Simulation summary

cubic CaRbF3 / DFT-r2SCAN / B0: 55 GPa; vs observed: bulk modulus 50 GPa (295 K, high-pressure neutron powder diffraction)
InCsTe2 (C2/c, No. 15) / HSE06+D3 (remark: it relaxed far from the starting structure) / E_form: -0.85 eV/atom
hexagonal InSc3 / HSE06+D3 / cell volume per atom: 21.8 Å³/atom; vs observed: volume 23.13 Å³/atom (diffraction)
chalcopyrite FeAgSe2 / revPBE+D3 / a-axis length: 5.860 Å / cell length c: 10.507 Å
Ag2Nb(S2)(P2S6) (Pnma) / DFT-PBE / a-axis length: 12.511 Å / b-axis lattice constant: 26.872 Å / cell length c: 6.891 Å; vs observed: a = 12.219, b = 26.372, c = 6.752 Å (diffraction, on the paper's own axes)
Ba2BiInS5 (Cmc21) / rVV10 / cell volume per atom: 28.0 Å³/atom; vs observed: volume 27.36 Å³/atom (293 K, diffraction)
T′-CuNd2O4 (I4/mmm, No. 139) / B3LYP (remark: 4f moments left out) / spin magnetic moment of Cu: 0.61 μB; vs observed: ordered moment 0.46 μB (for Cu, at a low temperature, by neutron scattering)
Cr2MgO4 (Cmcm, No. 63) / rVV10 / spin magnetic moment of Cr: 2.25 μB; vs observed: Cr2MgO4 (I41/amd): ordered moment 2.08 μB (for Cr, neutron diffraction)
rock-salt LiBr (Fm-3m) / optB86b-vdW / theoretical band-gap energy: 5.05 eV; vs observed: band gap 7.6 eV (NaCl structure)
zincochromite (Cr2ZnO4) / r2SCAN+rVV10 / E_form: -2.32 eV/atom; vs observed: formation enthalpy -1539 kJ/mol (third-law analysis of published high-temperature equilibria)
tongbaite (Cr3C2) / HSEsol / cell volume per atom: 8.9 Å³/atom; vs observed: volume 8.98 Å³/atom (diffraction)
Heusler SnMnNi2 / DFT-r2SCAN / E_form: -0.24 eV/atom; vs observed: formation enthalpy -119 kJ/mol (give or take 0.03, by high-temperature direct reaction calorimetry)
shandite-type Sn2Co3S2 / PBE+U / cell volume per atom: 16.9 Å³/atom; vs observed: volume 15.54 Å³/atom (diffraction)
hexagonal Ce2O3, structure optimized with r2SCAN+U / PBE0 / theoretical band-gap energy: 3.72 eV; vs observed: band gap 2.4 eV (optical measurement)
In2Zn3S6 (P3m1, No. 156) / revTPSS / E_form: -0.59 eV/atom
Pb7O7BBr3 (C2/c, No. 15), at the r2SCAN geometry / DFT-HSE06 / theoretical band-gap energy: 2.81 eV
PbBrF (P4/nmm) / optB88-vdW / elastic stiffness coefficient c33: 43.9 GPa / elastic stiffness coefficient c44: 19.6 GPa / elastic stiffness coefficient c66: 29.2 GPa
C-type La2O3 / DFT (LDA) / E_form: -3.70 eV/atom; vs observed: La2O3 (A): formation enthalpy -1791.6 kJ/mol (298 K)
TlGaTe2 (I4/mcm) / r2SCAN0 / theoretical band-gap energy: 1.86 eV; vs observed: band gap 1.2 eV (indirect)
KEuGeS4 (P21) / vdW-DF2 / net spin moment: 0.86 Bohr magnetons per atom
columbite Nb2MgO6 / DFT (LDA) / cell volume per atom: 10.9 Å³/atom; vs observed: volume 11.31 Å³/atom (diffraction)
β-MnS (F-43m, No. 216) / HSEsol / a-axis length: 5.551 Å; vs observed: a = 5.61 Å (zincblende, red form)
β-SiC / r2SCAN0 / theoretical minimum direct energy gap: 6.79 eV; vs observed: smallest direct gap 6.0 eV (cubic, 300 K)
monoclinic KClO3 (P2_1/m, No. 11) / PBE0 / cell volume per atom: 18.1 Å³/atom; vs observed: volume 17.05 Å³/atom (diffraction)